DFT results

When NaAlSnS₄ (space group I-4) is calculated with r²SCAN, the calculated least direct gap is 2.95 eV.

When K₂ZnSnSe₄ (space group I-42m) is calculated with HSE06, the calculated least direct gap is 2.80 eV.

When HfGeTe4 (space group Pmn21) is calculated with HSE06, the calculated least direct gap is 1.09 eV.

When RbAcO2 (space group P63/mmc) is calculated with HSE06, the calculated least direct gap is 4.72 eV, the density is 6.69 g/cm³ and the energy above competing phases is 5 meV/atom.

When K2NbO3(OH) (space group Cc) is calculated with HSE06, the calculated least direct gap is 4.12 eV.

When TlBS₂ (space group R-3m) is calculated with HSE06, the calculated least direct gap is 2.61 eV.

We ran r²SCAN on LiSrBrCl2 (space group P63/mmc) and found that its calculated least direct gap is 5.65 eV.

When SrNb₂O₆ (space group P2₁) is calculated with r²SCAN, the calculated least direct gap is 2.43 eV. Experiment gives SrNb2O6 (P21/c) a band gap of 4.18 eV (powder, UV-vis diffuse reflectance absorption edge).

We ran HSE06 on CrSeI (space group P4₂/mmc) and found that its calculated least direct gap is 0.59 eV.

When BaAl₂O₄ (space group R3) is calculated with HSE06, the calculated least direct gap is 5.70 eV. Experimentally, BaAl2O4 (P63) has a band gap of 5.8 eV (approximate).

We ran HSE06 on Ca2YOF5 (space group P3m1) and found that its calculated least direct gap is 7.58 eV.

We ran HSE06 on Ge₂₃Si₄ (space group Fd-3m) and found that its calculated least direct gap is 1.07 eV.

We ran HSE06 on B₃AsSe₆ (space group P31m) and found that its calculated least direct gap is 1.60 eV.

When Nd₂Ti₃O₉ (space group C2/m) is calculated with HSE06 (remark: 4f levels left out), the calculated least direct gap is 3.92 eV.

When Na₂ZnGeO₄ (space group Pc) is calculated with HSE06, the calculated least direct gap is 4.65 eV.

When MgRhSeCl₃ (space group P2₁/m) is calculated with HSE06, the calculated least direct gap is 2.68 eV.

When NaTl(IO₃)₂ (space group R3) is calculated with HSE06, the calculated least direct gap is 4.41 eV.

When CsTaB₂O₆ (space group Cm) is calculated with HSE06, the calculated least direct gap is 5.34 eV.

We ran HSE06 on Mg₃ZrN₃F (space group Pm-3m) and found that its calculated least direct gap is 2.66 eV.

When K₅(NO₂)(OH)₄ (space group P1) is calculated with HSE06+D3, the calculated least direct gap is 4.34 eV, the density is 2.17 g/cm³ and the energy above competing phases is 38 meV/atom.

We ran HSE06 on Li₃NbO₄ (space group Cmcm) and found that its calculated least direct gap is 4.45 eV.

We ran HSE06 on Rb4BaAs2Se (space group I4/mcm) and found that its calculated least direct gap is 1.52 eV.

We ran HSE06 on InNbOF₄ (space group P2₁/c) and found that its calculated least direct gap is 3.07 eV.

We ran PBE0 on wurtzite BP and found that its calculated least direct gap is 4.31 eV and its density is 3.00 g/cm³. Measurements on BP (F-43m) find a smallest direct gap of 4.25 eV (film, photo- and electroreflectance). Measurements on BP (cubic, F-43m) find a density of 2.97 g/cm³.